Calculated properties

| Compound | Space group | Case | Method | Volume [Å³ per atom] | experimental value |
|---|---|---|---|---|---|
| Ir1 P1 S1 | P2<sub>1</sub>3, cubic | - | DFT-PBE | 15.4 | - |
| Mg3CrS4 | I4/mcm | - | r²SCANh | 17.4 | - |
| Al2 Cr1 Fe1 O6 | Pc, monoclinic | - | r²SCAN+U | 9.2 | - |
| F6 K2 Mo1 Na1 | Fm-3m, cubic | - | DFT (r2SCAN) | 15.3 | volume = 15.36 Å³/atom (diffraction) |
| Ru2 S1 Se4 Zn1 | Pca2<sub>1</sub>, orthorhombic | - | DFT (r2SCAN) | 18.0 | - |
| B6 Ca1 Ta2 | P6/mmm, hexagonal | - | DFT-PBE | 10.0 | - |
| Cd2 Fe3 Li3 S8 | Cc, monoclinic | - | r²SCAN+rVV10 | 20.9 | - |
| Cu1 Ga1 Th1 | I4<sub>1</sub>md, tetragonal | - | DFT-PBEsol | 20.5 | - |
| Cl2 Cr1 Cs2 I2 | Cmce, orthorhombic | - | DFT-PBE | 40.5 | - |
| Al1 Ga4 Ir4 Nb4 | P-43m, cubic | - | DFT (r2SCAN) | 17.1 | - |
| Cr1 S4 Tl3 | I-43m, cubic | - | r²SCAN+rVV10 | 25.7 | - |
| Be4 N4 Si1 | Cmcm, orthorhombic | - | DFT-PBE | 7.5 | - |
| Hf1 Li2 Mg2 O5 | C2/m, monoclinic | - | DFT (r2SCAN) | 9.7 | - |
| F5 Ti1 Tl1 | I2<sub>1</sub>2<sub>1</sub>2<sub>1</sub>, orthorhombic | - | r²SCAN+U | 16.3 | - |
| PbFCl-type lead fluoride iodide | - | - | vdW-DF-cx | 25.9 | volume = 26.33 Å³/atom (293 K, diffraction) |
| Au1 Sb1 Sc1 | P6<sub>3</sub>/mmc, hexagonal | - | DFT (r2SCAN) | 22.5 | - |
| Li3 O5 V2 | P-1, triclinic | - | r²SCAN+U | 8.7 | - |
| Br1 Cu3 S3 Te1 | R3m, rhombohedral | - | DFT (r2SCAN) | 20.6 | - |
| C2 Mg1 O6 Tl1 | R-3, rhombohedral | - | DFT (r2SCAN) | 11.3 | - |
| Co1 Ga4 Zn1 Zr1 | P4/mmm, tetragonal | no spin | DFT (r2SCAN) | 15.6 | - |
| Sr2Ni3 | P-3m1 | - | DFT (r2SCAN) | 25.0 | - |
| lithium chromite | Pmmn, orthorhombic | - | r²SCAN+U | 8.7 | LiCrO2 (R-3m): volume = 8.76 Å³/atom (diffraction) |
| Cu1 La1 O6 Tc2 | R32, rhombohedral | - | r²SCAN+rVV10 | 11.6 | - |
| Ag1 F7 V1 | P2<sub>1</sub>/m, monoclinic | - | r²SCAN+U | 15.2 | - |